We ran MACE-MPA-0 (machine-learned potential) on LiAlPtSn in F-43m and found that its atomic volume is 16.6 Å3/atom.
When GaScYN3 in P3m1, no. 156 (on the lattice of YScInN3) is calculated with GW (G0W0@PBE), the computed Eg (direct) is 2.681 eV.
We ran GGA-PBEsol on TiHfO4 in I-4m2, no. 119 (+2.4% biaxial strain in the (001) plane, other dimensions held) and found that its softest optical mode frequency at q = 0 (negative if unstable) is -214.3 cm⁻¹, its average high-frequency dielectric constant is 5.475, its isotropically averaged refractive index n(λ → ∞) is 2.340 and its birefringence (ne − no) is -0.132. As measured, TiHfO4 (orthorhombic, Pbcn) has a refractive index of 2.2 (film, at 550 nm, annealed, XPS Hf:Ti 0.38:0.62).
We ran PET-OMat-S (machine-learned potential) on hexagonal Ta2N in P-31m, no. 162 and found that its formation energy is -0.94 eV per atom. As measured, it has a formation enthalpy of -270.7 kJ/mol (298.15 K, combustion bomb calorimetry).
We ran PBEsol+U on ZnMgO2 in R-3m, no. 166 and found that its static εr is 16.2.
We ran GW (G0W0@PBE) on WMoS2Se2 in Pm (-3% biaxial strain in the (001) plane) (remark: doubtful) and found that its computed Eg (direct) is 1.609 eV. Measurements on WMoS2Se2 (alloy, P63/mmc) find an optical gap of 1.74 eV (nanostructure, UV-Vis absorbance).
When AlAgS2 in P3m1, no. 156 (+2% uniaxial strain along [1-100], other dimensions held) is calculated with r²SCAN, the direction-averaged hole mass mh (harmonic mean) is 0.849 m0, the ΔE vs. the undeformed cell is 2.895 meV/atom and the uniaxial stress (+ tensile, − compressive) is 2.411 GPa.
When In2Al3P2As3 in Cm is calculated with PBE+D3(BJ), the computed Eg (direct) is 1.069 eV.
When B2 AlNi in Pm-3m, no. 221 (+3% shear strain between [110] and [001]) is calculated with AM05, the computed energy gap is 0.00 eV. When unstrained AlNi (CsCl structure, Pm-3m) is measured, the band gap is 0 eV (metallic, no gap).
When ZrGeO4 in I4_1/a, no. 88 (-1.2% biaxial strain in the (110) plane) is calculated with GGA-PBEsol, the atomic volume is 10.3 Å3/atom. When unstrained ZrGeO4 (I41/a) is measured, the volume is 10.41 Å³/atom (diffraction).
We ran GGA-PBE on MnO in I-4m2, no. 119 and found that its highest spin moment of any atom is 4.115 Bohr magnetons. As measured, MnO (Fm-3m) has an ordered moment of 4.79 μB (for Mn).
When Ag5In3O4 in C2/m, no. 12 is calculated with GGA-PBEsol, the atomic volume is 18.4 Å3/atom.
When LaIBr in P-3m1, no. 164 (P-3m1 order with 25% unlike pairs) is calculated with PBE+D3(BJ), the atomic volume is 35.9 Å3/atom.
When Cs2CuAsBr6 in P4/mmm is calculated with WC (remark: doubtful), the near-Fermi-level density of states (DOS, window half-width ≈ 0.2 eV) is 0.171 states/eV per atom.
When Ti2ZrBa3O9 in Cmmm, no. 65 (+1.6% uniaxial strain along [100], other dimensions held) is calculated with GGA-PBE, the direction-averaged hole mass mh (harmonic mean) is 1.351 m0, the ΔE vs. the undeformed cell is 2.884 meV/atom and the uniaxial stress (+ tensile, − compressive) is 4.451 GPa.
When Sr3CoIrO6 in R-3c (+4.5% biaxial strain in the (0001) plane) is calculated with GGA-PBEsol (remark: doubtful), the ΔE vs. the undeformed cell is 36.89 meV/atom.
When Ge4SSe2Te in Pm, no. 6 (-1% biaxial strain in the (001) plane) is calculated with r²SCAN, the direction-averaged hole mass mh (harmonic mean) is 0.431 m0.
We ran GGA-PBE on ZrMnO3 in R-3, no. 148 (on the lattice of MnTiO3) and found that its direction-averaged hole mass mh (harmonic mean) is 2.402 m0 and its highest spin moment of any atom is 4.282 Bohr magnetons.
We ran LDA on AuYS2O8 in Amm2, no. 38 (remark: doubtful) and found that its direction-averaged hole mass mh (harmonic mean) is 1.246 m0.
When α-Al is calculated with GGA-PBEsol, the near-Fermi-level density of states (DOS, window half-width ≈ 0.2 eV) is 0.391 states/eV per atom, the average electron speed at the Fermi level is 14.94 10⁵ m/s, the modulus of rigidity (Hill average) is 34.46 GPa, the modulus of elasticity (Hill average) is 90.81 GPa, the elastic stiffness c11 is 121.7 GPa and the elastic stiffness c12 is 63.45 GPa. Experimentally, it has a shear modulus of 26.1 GPa (fcc, polycrystal), a Young's modulus of 70 GPa (thin rod), a C11 of 108 GPa (fcc, single crystal, 298 K) and a C12 of 60.41 GPa (single crystal, 298 K).
When SnPbBa2O6 in P4/mmm, no. 123 (+1.5% uniaxial strain along [100], other dimensions held) is calculated with GGA-PBEsol, the computed energy gap is 0.00 eV.
We ran r²SCAN on Al2AsSb in R3m (+1% uniaxial strain along [11-20]) and found that its atomic volume is 26.3 Å3/atom.
When MoTaS4 in P-6m2, no. 187 (+0.5% biaxial strain in the (0001) plane) is calculated with revPBE+SOC, the near-Fermi-level density of states (DOS, window half-width ≈ 0.2 eV) is 0.373 states/eV per atom.
We ran r2SCAN+SOC on In2AgAu6Pd in P3m1, no. 156 (remark: doubtful: it includes the strain energy of another functional's geometry) and found that its formation energy is -0.09 eV per atom.